DFT results

- MnGa2Se4 (P-42m): r2SCAN+rVV10 volume 24.5 Å³/atom; vs experiment: MnGa2Se4 (I-4): volume = 24.76 Å³/atom (diffraction)
- Zn4Cu3Ir (Pmma): r²SCAN volume 12.8 Å³/atom
- NbCs2AtBr5 (Fmm2): r2SCAN+rVV10 volume 36.4 Å³/atom
- CaFe2Ga3 (Cmcm): r²SCAN volume 17.3 Å³/atom
- MnDyGe (Pnma): r²SCAN volume 19.7 Å³/atom; vs experiment: volume = 19.43 Å³/atom (diffraction)
- InRh2Y (P4/mmm): r²SCAN volume 17.9 Å³/atom
- VAu2Cs2Te4 (C222): r2SCAN+rVV10 volume 34.0 Å³/atom
- Au2La5 (C2/c): r²SCAN volume 33.0 Å³/atom